Simulation summary

r²SCAN run on NbMo [Pm-3m], 1 + 1 superlattice finished: average DOS within approximately ±0.4 eV of the Fermi level = 0.639 states/eV per atom, polycrystalline shear modulus in the Voigt-Reuss-Hill approximation = 77.44 GPa, isotropic Young's modulus in the Voigt–Reuss–Hill (VRH) scheme = 208.4 GPa, direction-averaged Drude plasma frequency = 8.349 eV, ρ0λ averaged over transport directions = 6.529 10⁻¹⁶ Ω m², ν_VRH = 0.345
PBEsol run on orthorhombic O4SiSn [Cmmm, No. 65] finished: theoretical minimum vertical band gap = 2.068 eV
PBEsol run on trigonal AlInP2 [P3m1, No. 156], -1.5% isotropic strain within the (0001) plane finished: bulk modulus K = 83 GPa
PBE run on cubic AsSc [Fm-3m, No. 225], cell parameters taken from ScS finished: bulk modulus K = 150 GPa
r²SCAN run on L12 YPt3 [Pm-3m] finished: ρ(300 K) = 13.9 μΩ-cm
r²SCAN run on rhombohedral CMgN2 [R-3m, No. 166], +1.2% isotropic strain within the (0001) plane finished: volume per atom = 11.0 A^3/atom
LDA run on MgZnO2 [R-3m], -1.6% uniaxial strain along [1-100] finished: volume per atom = 9.1 A^3/atom
PBE run on tetragonal In [I4/mmm, No. 139], +1.5% [001]/[100] shear strain finished: average DOS within approximately ±0.2 eV of the Fermi level = 0.463 states/eV per atom, mean Fermi velocity ⟨vF⟩ = 14.39 10⁵ m/s, E_strained − E_unstrained = 0.200 meV/atom, shear stress = 0.110 GPa
CHGNet 0.3.0 (machine-learned potential) run on B1 NSc, -1.2% isotropic strain within the (001) plane finished: E_strained − E_unstrained = 2.744 meV/atom, half-trace of the in-plane stress tensor (compression negative) = -2.988 GPa
PET-OMat-S (machine-learned potential) run on orthorhombic AuLa [Cmcm, No. 63] finished: volume per atom = 27.9 A^3/atom
LDA run on B1 AgCl, relaxed from the rocksalt structure finished: volume per atom = 19.2 A^3/atom; vs measured: volume 21.33 Å³/atom (diffraction)
PBEsol run on Ni3Sn2S2 [R-3m], on the lattice of Rh3Sn2S2 finished: average nearest-neighbor distance ⟨dNN⟩ = 2.345 angstrom, average nearest-neighbor distance at the 2-coordinate Ni site = 2.171 angstrom
PBEsol run on cubic Li3Na [Fm-3m, No. 225] finished: average DOS within approximately ±0.4 eV of the Fermi level = 0.482 states/eV per atom, polycrystalline shear modulus in the Voigt-Reuss-Hill approximation = 3.75 GPa, isotropic Young's modulus in the Voigt–Reuss–Hill (VRH) scheme = 10.15 GPa, max. Γ phonon freq. (computed cell) = 272.0 1/cm, mixing energy relative to Li and Na in the Im-3m structure = 44.10 meV/atom, ν_VRH = 0.354
PBEsol run on BaGaGeH [P3m1] finished: theoretical minimum vertical band gap = 0.190 eV
PBEsol run on rhombohedral AlNi [R-3m, No. 166] finished: elastic-constant Debye temperature TD = 488.9 K
SCAN run on CsCl-type HgLu finished: average DOS within approximately ±0.2 eV of the Fermi level = 0.473 states/eV per atom, mean Fermi velocity ⟨vF⟩ = 7.359 10⁵ m/s
PBE run on α-Mg3Sb2, under 4 GPa pressure (remark: doubtful: the gap is so narrow that the bands may be crossed or inverted) finished: theoretical minimum vertical band gap = 1.250 eV
PBEsol run on gray tin (Sn) finished: volume per atom = 34.9 A^3/atom; vs measured: volume 34.19 Å³/atom (diffraction)
r²SCAN run on hexagonal Hf2N3Ta [P-6m2, No. 187] finished: ΔHf = -1.41 eV atom⁻¹
GW (G0W0@PBE) run on AlSb, uniaxial ε_[001] = +3%, ε⊥ = 0 finished: theoretical minimum vertical band gap = 2.020 eV; vs measured: unstrained AlSb (F-43m): smallest direct gap 2.22 eV
HSE06@PBE run on trigonal BaBi2Mg2 [P-3m1, No. 164] finished: theoretical band gap = 1.21 eV
PBEsol run on cubic N4TiZr3 [Pm-3m, No. 221] finished: EPC constant λ = 0.825, electronic mean free path at room temperature = 4.003 nm
GLLB-SC run on tetragonal AlB2N3 [I-4m2, No. 119], +1% biaxial strain parallel to (100), zero out-of-plane strain finished: hole effective mass (harmonic mean over directions) = 0.824 m_0
PBEsol run on rhombohedral BeHgS2 [R3m, No. 160], ε_[0001] = +3.6%, uniaxial finished: electron band mass = 0.10 m_0